DFT results

scheelite-type calcium molybdate, +1.6% biaxial strain in the (100) plane / r2SCAN / average volume per atom 13.3 Å^3/atom [lab value: unstrained CaMoO4 (I41/a): volume 12.98 Å³/atom (diffraction)]
orthorhombic Li-Ir-Al compound Li₅Ir₆Al in Immm / r²SCAN+SOC / average volume per atom 12.1 Å^3/atom
tetragonal AgYTe₂ (silver yttrium telluride) in I-42d / HSE06 / average volume per atom 37.4 Å^3/atom
orthorhombic In₄HgTe₃ (indium mercury telluride) in Pmmm / PBEsol / average volume per atom 28.9 Å^3/atom